formula; symmetry; system; functional; volume [Å³/atom]; measured
Mg₂Sc₂Pt₃; R3̄m, rhombohedral; -; PBEsol; 18.2; -
ZrPtNi₃Pd; Cm, monoclinic; Cm chemical order, 42% hetero-pairs; r2SCAN; 13.6; -
Co5Fe2; C2/m; -; PBEsol; 10.6; -
NaLaPb₂O₆; P4/mmm, tetragonal; -; PET-MAD-S 1.6 (machine-learned potential); 15.0; -
Ti₃GaVSe₈; R3m, rhombohedral; -; PET-OMat-S (machine-learned potential); 22.2; -
Ba₄CuNiF₁₂; C2/m, monoclinic; -; r2SCAN; 14.8; -
MoSeTe; Cm; -1% biaxial strain in the (100) plane; r2SCAN+rVV10; 22.9; -
TiVMn4; P-3m1; -; HSE06; 11.7; -
Cs₄TiO₄; C2/m, monoclinic; -; PBEsol; 23.9; -
Pb₂STe; R3̄m, rhombohedral; R3̄m chemical order, 38% hetero-pairs; r2SCAN; 30.5; -
Ga₂S₂Te; R3̄m, rhombohedral; -3% isotropic strain within the (0001) plane; LDA; 19.9; -
SnGe₁₁Si₂; R3m, rhombohedral; -; MACE-MPA-0 (machine-learned potential); 23.7; -
PuRh₃; Pm3̄m, cubic; +1% isotropic strain within the (110) plane; PET-OMat-S (machine-learned potential); 16.6; unstrained PuRh3 (Pm-3m): volume 16.11 Å³/atom (diffraction)
CrPS₂; C2/m, monoclinic; -; r2SCAN; 18.4; -
Zr₂GaSe₄; P2/m, monoclinic; -; r2SCAN; 26.8; -
C₂₆H₂₆S₂; P1̄, triclinic; -; r2SCAN+D3(BJ); 9.1; volume 9.44 Å³/atom (120 K, diffraction)